According to rVV10, NbMo3Se5Te3 in P3m1 has a density of states within about 0.4 eV of the Fermi level of 0.261 states/eV per atom, a spin polarisation near the Fermi level of -4.55 % and a largest spin moment on one atom of 0.344 μB. According to vdW-DF-cx, TaW3S5Se3 in Cm has a density of states within about 0.4 eV of the Fermi level of 0.259 states/eV per atom. According to r²SCAN-L, Nb4MnRu in Pmma has a density of states within about 0.4 eV of the Fermi level of 0.737 states/eV per atom. According to DFT-PBEsol, Ag₆Co₂Ti₃Zr₅ in No. 107 has a density of states within about 0.4 eV of the Fermi level of 1.090 states/eV per atom, a spin polarisation near the Fermi level of 3.47 % and a largest spin moment on one atom of 0.641 μB. According to DFT-PBEsol, Nb₃O₈V in No. 47 has a density of states within about 0.4 eV of the Fermi level of 0.502 states/eV per atom, a spin polarisation near the Fermi level of 38.72 % and a largest spin moment on one atom of 1.630 μB. According to DFT (r2SCAN), Mg6ZnAl in Cmmm (P4/mmm order) has a density of states within about 0.4 eV of the Fermi level of 0.363 states/eV per atom. At the TM level, Ti3Si2O in C2/m shows a density of states within about 0.4 eV of the Fermi level of 0.621 states/eV per atom. At the rVV10 level, RhPdIn2 in P4/mmm (P4/mmm order with 33% unlike pairs) (remark: doubtful) shows a density of states within about 0.4 eV of the Fermi level of 0.496 states/eV per atom and an energy relative to the Fm-3m order of -17.24 meV/atom. According to HSEsol, FeN₄Ta in No. 18 (on the lattice of FeRuN4) has a density of states within about 0.4 eV of the Fermi level of 0.238 states/eV per atom. At the hybrid DFT (HSE06) level, Mn₃NPt in No. 115 shows a density of states within about 0.4 eV of the Fermi level of 0.292 states/eV per atom and a largest spin moment on one atom of 3.515 μB. At the DFT (r2SCAN) level, Mg6RhPt5 in Cmmm (-3% uniaxial strain along [010]) shows a density of states within about 0.4 eV of the Fermi level of 0.252 states/eV per atom, an energy relative to the unstrained cell of 3.560 meV/atom and a uniaxial stress, positive in tension of -2.260 GPa. At the DFT (r2SCAN) level, CrAu5 in C2/m (-2% uniaxial strain along [001]) shows a density of states within about 0.4 eV of the Fermi level of 0.346 states/eV per atom and a largest spin moment on one atom of 3.884 μB. At the DFT-PBEsol level, ordered MnGa₀.₂₅Al₀.₇₅ in No. 47 (no spin) shows a density of states within about 0.4 eV of the Fermi level of 1.815 states/eV per atom and an energy relative to the ferromagnetic start of 346.5 meV per Mn atom. According to DFT (r2SCAN), Hf₃N₆Ta₂W in No. 156 has a density of states within about 0.4 eV of the Fermi level of 0.310 states/eV per atom. At the DFT-PBEsol level, AlCo₃RuTi₃ in No. 20 (+2.25% shear strain between [100] and [010]) shows a density of states within about 0.4 eV of the Fermi level of 0.787 states/eV per atom, a spin polarisation near the Fermi level of 20.59 %, a largest spin moment on one atom of 0.708 μB, an energy relative to the unstrained cell of 1.911 meV/atom and a shear stress of 2.111 GPa. At the revTPSS level, S₇TeW₃Zr in No. 156 (at 2 GPa) (remark: doubtful: the average over energy may be far from the value at the Fermi level itself, and can even change the other way) shows a density of states within about 0.4 eV of the Fermi level of 0.157 states/eV per atom. At the DFT-PBEsol level, O₅TaW in No. 15 shows a density of states within about 0.4 eV of the Fermi level of 0.384 states/eV per atom. As measured, MgV2O4 (tetragonally distorted spinel, I-4m2) has an ordered moment of 0.47 μB (for V, neutron diffraction). At the DFT-PBEsol level, MgV2O4 in R3m (remark: not the ground state) shows a density of states within about 0.4 eV of the Fermi level of 0.720 states/eV per atom, a spin polarisation near the Fermi level of 28.91 % and a largest spin moment on one atom of 1.628 μB. At the rev-vdW-DF2 level, tantalum diselenide in No. 187 (+4.5% biaxial strain in the (0001) plane, other dimensions held) shows a density of states within about 0.4 eV of the Fermi level of 0.730 states/eV per atom, an energy relative to the unstrained cell of 52.18 meV/atom and a mean in-plane stress, positive in tension of 7.857 GPa. According to AM05, Fe₃Ir₄Si in No. 139 has a density of states within about 0.4 eV of the Fermi level of 0.901 states/eV per atom and a largest spin moment on one atom of 2.937 μB. According to DFT (r2SCAN), CoNiPd₂Sb₈ in No. 2 (+1.5% biaxial strain in the (001) plane) has a density of states within about 0.4 eV of the Fermi level of 0.435 states/eV per atom, an energy relative to the unstrained cell of 5.698 meV/atom and a mean in-plane stress, positive in tension of 2.482 GPa. According to r²SCAN+SOC, NbS₄Se₄W₃ in No. 44 has a density of states within about 0.4 eV of the Fermi level of 0.291 states/eV per atom. At the DFT-PBEsol level, CoNiZnO4 in Imma shows a density of states within about 0.4 eV of the Fermi level of 0.358 states/eV per atom, a spin polarisation near the Fermi level of 64.36 % and a largest spin moment on one atom of 0.796 μB. According to DFT (LDA), ZrV3S5Te3 in P3m1 has a density of states within about 0.4 eV of the Fermi level of 0.716 states/eV per atom, a spin polarisation near the Fermi level of -13.63 % and a largest spin moment on one atom of 0.742 μB.